| Formula | Space group | System | Method | Remark | Result | experiment |
|---|---|---|---|---|---|---|
| rhombohedral ordered Sc₀.₅In₀.₅N | R3̄m, rhombohedral | - | BLYP | - | directionally averaged hole effective mass (harmonic mean) 0.432 mₑ | - |
| monoclinic Ni₂Cu₃ intermetallic | C2/m, monoclinic | ε_biax = -4.5% in the (001) plane, all other strains zero | PBEsol | - | calculated bandgap 0.00 eV | - |
| monoclinic FeCoGe₂ (iron cobalt germanide) | P2₁, monoclinic | in the FeCoSi₂ lattice | PBEsol | - | ⟨dNN⟩ 2.289 Å; ⟨d⟩ from the Ge site to its 13 NNs 2.532 Å | - |
| NaCl-type BrK | - | - | optB88-vdW | - | average volume per atom 35.1 Å³/atom | volume 35.94 Å³/atom (diffraction) |
| Ca2ZrTiO6 | I4/m | - | PBE | - | calculated density 4.208 g/cc; ⟨dNN⟩ 2.080 Å; unit-cell parameter a 5.557 Å; unit-cell parameter c 8.057 Å; ⟨d⟩ from the Ca site to its 12 NNs 2.820 Å | - |
| brookite TiO2 | Pbca | +1.5% biaxial strain in the (100) plane | SevenNet-0 (machine-learned potential) | - | energy difference ΔE with respect to the unstrained lattice 3.699 meV/atom; mean in-plane stress σ∥ (positive = tensile) 3.502 GPa | - |
| CuCrOS | Pm | +1.2% shear strain between [010] and [100] | PBEsol | - | largest atomic spin magnetic moment 2.709 Bohr magnetons; energy difference ΔE with respect to the unstrained lattice 0.318 meV/atom; shear stress 0.671 GPa | - |
| monoclinic ordered Hf₀.₅Zr₀.₅Cl₄ | P2, monoclinic | +1% equibiaxial strain in (100) | PBE+D3(BJ) | - | maximum distance from Cl to its first-shell neighbors 2.678 Å; relative change in the (100) interplanar spacing -0.493 % | - |
| Nb | Im-3m | - | PBE+SOC | - | DOS within ~0.2 eV of EF 1.541 states/eV per atom; average Fermi velocity 5.505 10⁵ m/s | - |
| MgSnZn2O4 | P-42m | -0.8% uniaxial strain along [001] | PBE+D3 | - | calculated minimum vertical band gap 0.897 eV | - |
| tetragonal BaPbSn₂O₆ (barium lead tin oxide) | P4/mmm, tetragonal | -0.8% [110] uniaxial strain | PW91 | - | calculated bandgap 0.88 eV | - |
| monoclinic InGaAl₂O₆ (indium gallium aluminum oxide) | Cm, monoclinic | - | MACE-MPA-0 (machine-learned potential) | - | average volume per atom 11.2 Å³/atom | - |
| HfZr2SiO8 | I-4 | - | PBEsol | - | formation energy from the elements -3.40 eV/atom | - |
| triclinic GeHfO₈PbSi | P1̄, triclinic | - | r2SCAN | - | unit-cell parameter a 4.645 Å; cell parameter along the b axis 5.514 Å; unit-cell parameter c 5.516 Å; calculated density 7.864 g/cc; ⟨dNN⟩ 1.868 Å | - |
| Mg2CuGe | F-43m | - | PBE+D3 | doubtful: it includes the strain energy of another functional's geometry | formation energy from the elements 0.05 eV/atom | - |
| orthorhombic CoNi₂Ge₆ (cobalt nickel germanide) | Immm, orthorhombic | - | PET-OMat-S (machine-learned potential) | - | VRH shear modulus G 31.51 GPa; Young's modulus E in the Hill approximation 86.94 GPa | - |
| trigonal ordered GaSe₀.₈₇₅S₀.₁₂₅ | P3m1, trigonal | -0.5% equibiaxial strain in (0001) | PBE+D3(BJ) | - | energy difference ΔE with respect to the unstrained lattice 0.513 meV/atom; mean in-plane stress σ∥ (positive = tensile) -0.578 GPa | - |
| hexagonal InN | - | - | PBE+D3(BJ) | - | average volume per atom 15.9 Å³/atom | volume 15.39 Å³/atom (diffraction) |
| HfZr2C3 | I4/mmm | on the lattice of HfTa2C3 | PBE | - | ⟨dNN⟩ 2.252 Å; ⟨d⟩ from the Zr site to its 6 NNs 2.266 Å | - |
| rhombohedral Ir₃PdFe₃ intermetallic | R3, rhombohedral | - | PBE | - | DOS within ~0.2 eV of EF 1.223 states/eV per atom; spin polarization P close to the Fermi level -2.42 %; largest atomic spin magnetic moment 2.533 Bohr magnetons | - |
| Nb8C3N5 | Amm2 | +2.25% uniaxial strain along [010], other dimensions held | LDA | - | calculated bandgap 0.00 eV | - |
| α-AlH₃ | - | - | LDA | - | average volume per atom 7.7 Å³/atom | AlH3 (Pnnm): volume 9.52 Å³/atom (293 K, diffraction) |
| KVF4 | Pmmn | - | PBE+U | - | formation energy from the elements -3.22 eV/atom | - |
| L12 FeNi₃ | Pm3̄m, cubic | - | r2SCAN | - | magnetization M 1.31 μB per atom | saturation moment per atom 1.22 μB (single crystal, 300 K, atomically ordered, volume magnetization) |
| trigonal CGe₅Si₄Zr₂ | P3m1, trigonal | - | r2SCAN | - | average volume per atom 19.2 Å³/atom | - |
| SiGe | P21/m | +1% biaxial strain in the (001) plane | PBEsol | - | directionally averaged hole effective mass (harmonic mean) 0.140 mₑ; energy difference ΔE with respect to the unstrained lattice 2.425 meV/atom; mean in-plane stress σ∥ (positive = tensile) 1.802 GPa | - |
| rhombohedral Zn₆GaBi intermetallic | R3̄m, rhombohedral | - | PBE | - | average volume per atom 18.6 Å³/atom | - |
| CoB12C2 | R-3m | - | PBE | - | largest atomic spin magnetic moment 1.660 Bohr magnetons | - |
| monoclinic YGaAl₂N₄ (yttrium gallium aluminum nitride) | P2/m, monoclinic | - | PBE | doubtful: it includes the strain energy of another functional's geometry | formation energy from the elements -0.90 eV/atom | - |
| Hf2Ta3C5 | R-3m | - | PW91 | - | calculated bandgap 0.00 eV | - |
| TiMoN2 | P-3m1 | - | PBEsol | without LO-TO splitting | highest optical phonon frequency at Γ 622 cm^-1 | - |
| hexagonal AsBNb₂ | P6₃/mmc, hexagonal | - | TPSS | - | DOS within ~0.2 eV of EF 0.305 states/eV per atom | - |